| Compound | Symmetry | Functional | Volume [Å³ per atom] | lab value |
|---|---|---|---|---|
| M-type TaLuO4 | C2/c | PBEsol | 12 | TaLuO4 (P2/c): volume = 11.92 Å³/atom (diffraction) |
| W5Ta | Cmmm | HISS | 16 | - |
| NbWSnP | Imm2 | r2SCAN | 18 | - |
| BiCa2ScO6 | R3 | PBEsol | 13 | - |